lithium metaborate (LiBO2) in R-3m by PBE0 -> computed smallest direct gap 11.23 eV, mass per unit volume 3.43 g/cm^3, decomposition energy ΔEd (compound minus competing phases) 780 meV per atom; vs experiment: LiBO2 (P21/c): optical gap = 7.56 eV (vacuum-UV transmission cutoff); LiBO2 (phase not stated): density = 2.18 g/cm³ (298 K, monoclinic)
AlFeU in Cmcm by r²SCAN -> mass per unit volume 10.63 g/cm^3, decomposition energy ΔEd (compound minus competing phases) 76 meV per atom, cohesive energy Ec 4.72 eV per atom, N(EF) 1.00 per eV per atom
B2MnRe5 in Amm2, without spin polarization by r²SCAN -> formation enthalpy -0.2 eV per atom
Hf2O6RaSr in Cmmm by HSE06 -> computed smallest direct gap 5.38 eV
alpha-NaFeO2 in R-3m by r²SCAN -> mass per unit volume 4.37 g/cm^3, decomposition energy ΔEd (compound minus competing phases) 53 meV per atom, cohesive energy Ec 4.60 eV per atom; vs experiment: NaFeO2 (phase not stated): density = 4.05 g/cm³
tungsten trichloride (WCl3) in R-3 by r2SCAN+U+rVV10 -> mass per unit volume 5.03 g/cm^3, decomposition energy ΔEd (compound minus competing phases) -142 meV per atom
C2N2O2Sr in Fdd2 by PBE -> formation enthalpy -1.1 eV per atom
barium metatantalate (BaTa2O6) in Amm2 by r²SCAN -> formation enthalpy -3.3 eV per atom
chromium monoselenide (CrSe) in P4/nmm by PBEsol -> mass per unit volume 5.88 g/cm^3, N(EF) 0.67 per eV per atom; vs experiment: CrSe (hexagonal, P63/mmc): density = 6.1 g/cm³ (298 K)
ordered Sr0.5Ca0.5PSe3 in P2_1 by HSEsol -> computed Eg 3.2 eV
bismuth orthoniobate (BiNbO4) in Pnna by HSE06 with spin-orbit coupling -> computed Eg 4.1 eV; vs experiment: optical gap = 3.08 eV (at an unstated temperature, by diffuse reflectance, on a polycrystal)
MnNbO4 in P-1 by r2SCAN+U -> formation enthalpy -2.6 eV per atom
CrU2 in P6/mmm, without spin polarization by r²SCAN -> incompressibility 199 GPa
Ti2Ni2In in P4/mbm by r²SCAN -> mass per unit volume 7.39 g/cm^3, cohesive energy Ec 4.65 eV per atom, N(EF) 0.53 per eV per atom
As5Li3Zr4 in P-3m1 by r²SCAN -> formation enthalpy -1.1 eV per atom
MgN2SSm in P4/nmm by r2SCAN+rVV10 -> elastic shear modulus 28.9 GPa, Young's modulus (Y) 71.6 GPa
Cd2ILa3 in P4/mmm by PBE -> net spin moment 0.0 μ_B/atom
SbSr2 in P4/nmm by r²SCAN -> cell volume per atom 37 Å³/atom; vs experiment: SbSr2 (I4/mmm): volume = 36.29 Å³/atom (diffraction)
Hf2Os3Sb2 in R3m by PBE -> formation enthalpy -0.3 eV per atom
FeMnO3 in R-3 by r2SCAN+U -> mass per unit volume 5.15 g/cm^3, decomposition energy ΔEd (compound minus competing phases) 52 meV per atom; vs experiment: FeMnO3 (bixbyite, Ia-3): density = 4.945 g/cm³
Mg5CdAs2P2 in P3m1 by r2SCAN+rVV10 -> net spin moment 0.0 μ_B/atom
CrFI4K2 in P4/mmm by r2SCAN+U -> formation enthalpy -1.5 eV per atom
AsAuBa2 in Fm-3m by r2SCAN+rVV10 -> incompressibility 42 GPa
gallium(III) iodide (GaI3) in R-3 by r2SCAN+D4 -> net spin moment 0.0 μ_B/atom